Computed values

tetragonal YFe8Co4 in I4/mmm by r2SCAN meta-GGA => atomic volume 13 Å³/atom
tetragonal Zr2AgIn in P4/mmm by r2SCAN meta-GGA => atomic volume 21 Å³/atom
hexagonal CsScCl3 in P63/mmc by r²SCAN+rVV10 => atomic volume 28 Å³/atom
As6O5Cl8 in P1 by r²SCAN+D4 => atomic volume 24 Å³/atom
cubic KMgPd2H6 in Fm-3m by r2SCAN meta-GGA => atomic volume 10 Å³/atom
monoclinic Li2Mn3O2F4 in C2 by r²SCAN+U => atomic volume 12 Å³/atom
monoclinic Ag3AsCl6 in P21/m by r2SCAN meta-GGA => atomic volume 25 Å³/atom
Mg3Sb2 in Ia-3 by r²SCAN+rVV10 => atomic volume 29 Å³/atom; vs measured: Mg3Sb2 (P-3m1): volume = 26.18 Å³/atom (diffraction)
tetragonal Gd2SiS in I41/amd by r2SCAN meta-GGA => atomic volume 24 Å³/atom
monoclinic potassium dititanate in C2/m by r²SCAN+U => atomic volume 16 Å³/atom
MnFe2N3 in I-4m2 by r2SCAN meta-GGA => atomic volume 11 Å³/atom
rhombohedral Sc4Ir5In in R-3m by GGA-PBE => atomic volume 17 Å³/atom
K2NaInSb2 in Ibam by GGA-PBE => atomic volume 36 Å³/atom
Tl2Hg3O4 in C2/c by r²SCAN+rVV10 => atomic volume 19 Å³/atom
monoclinic Ca4Fe2Ti2O11 in Cc by r2SCAN meta-GGA => atomic volume 12 Å³/atom
monoclinic NaLi2AlH6 in Pc by r2SCAN meta-GGA => atomic volume 9 Å³/atom
hexagonal Ca7Pt3 in P63mc by GGA-PBE => atomic volume 29 Å³/atom
triclinic Na7Sb6S13 in P-1 by r²SCAN+rVV10 => atomic volume 23 Å³/atom
orthorhombic AcTaO4 in Cmc21 by r2SCAN meta-GGA => atomic volume 14 Å³/atom
trigonal BaSrFe4O8 in P-31m by r²SCAN+U => atomic volume 15 Å³/atom; vs measured: volume = 14.88 Å³/atom (diffraction)
Nb2AuC in P63/mmc by r²SCAN+rVV10 => atomic volume 15 Å³/atom
CaCdS2 in P3m1 by HSEsol => atomic volume 24 Å³/atom
tetragonal TiCoBe3 in P4/mmm by r2SCAN meta-GGA => atomic volume 10 Å³/atom
tetragonal Ca2HgAs2 in I4/mmm by r2SCAN meta-GGA => atomic volume 30 Å³/atom